{"formula": "CaYSe2", "sg": "P4/mmm", "xc": "PBEsol", "volume [Å³/atom]": 23.8}
{"formula": "B4NPSb2", "sg": "R3m", "xc": "PBEsol", "volume [Å³/atom]": 13.5}
{"formula": "bcc Ar", "sg": "Im-3m", "xc": "LDA", "volume [Å³/atom]": 30.4}
{"formula": "ScBiO3", "sg": "Pcca", "xc": "r2SCAN", "volume [Å³/atom]": 15.1, "measured": "ScBiO3 (C2): volume 13.73 Å³/atom (diffraction)"}
{"formula": "CdMoHf2", "sg": "P4/mmm", "xc": "LDA", "volume [Å³/atom]": 18.6}
{"formula": "MoTaCN", "sg": "P3m1", "xc": "PBEsol", "volume [Å³/atom]": 10.5}
{"formula": "Li2AgAsTe4", "sg": "I-42m", "xc": "r2SCAN", "volume [Å³/atom]": 30.3}
{"formula": "Ta3W3Ti2", "sg": "Immm", "case": "at 4 GPa", "xc": "r2SCAN", "volume [Å³/atom]": 16.5}
{"formula": "KNaZnCdSbAs", "sg": "P3m1", "xc": "LDA", "volume [Å³/atom]": 25.3}
{"formula": "ScPtCuSn", "sg": "F-43m", "xc": "PET-OMat-S (machine-learned potential)", "volume [Å³/atom]": 17.3}
{"formula": "Ta2Cr2C3", "sg": "C2/m", "xc": "r2SCAN+rVV10", "volume [Å³/atom]": 10.7}
{"formula": "Li4NpO5", "sg": "I4/m", "xc": "PBEsol+U", "volume [Å³/atom]": 9.8}
{"formula": "MnN", "sg": "I4/mmm", "xc": "PET-OMat-S (machine-learned potential)", "volume [Å³/atom]": 8.4}
{"formula": "Ir4MnTa3", "sg": "Cmmm", "xc": "PET-OMat-S (machine-learned potential)", "volume [Å³/atom]": 15.4}
{"formula": "CoMo6", "sg": "R-3m", "case": "at 1.5 gigapascals", "xc": "EAM (force field)", "volume [Å³/atom]": 15.2}
{"formula": "α-PtTi", "case": "under biaxial strain of -2% in the (100) plane", "xc": "r2SCAN", "volume [Å³/atom]": 15.1, "measured": "unstrained PtTi (Pm-3m): volume 16.26 Å³/atom (diffraction)"}
{"formula": "Al2CuIr", "sg": "Cmme", "case": "at 1.5 gigapascals", "xc": "PBEsol", "volume [Å³/atom]": 13.2}
{"formula": "Nb3Zr2Te4", "sg": "Cm", "xc": "PBEsol", "volume [Å³/atom]": 22.5}
{"formula": "Zn2Hg2S3Te", "sg": "Pmmm", "xc": "SevenNet-l3i5 (machine-learned potential)", "volume [Å³/atom]": 21.6}
{"formula": "Sr2OTe", "sg": "P4/nmm", "case": "at 2 gigapascals", "xc": "HSE06", "volume [Å³/atom]": 26.2}
{"formula": "Mo3Rh4Ir", "sg": "Cmm2", "xc": "PET-OMat-S (machine-learned potential)", "volume [Å³/atom]": 14.7}
{"formula": "Zn6Au2CoTa3", "sg": "Cmmm", "xc": "r2SCAN", "remark": "not the ground state", "volume [Å³/atom]": 15.2}
{"formula": "Bi2SbS2", "sg": "C2/m", "case": "+4.5% biaxial strain in the (001) plane", "xc": "r2SCAN", "volume [Å³/atom]": 30.6}
{"formula": "Cu3SeF8", "sg": "C222", "xc": "PBEsol", "volume [Å³/atom]": 14.1}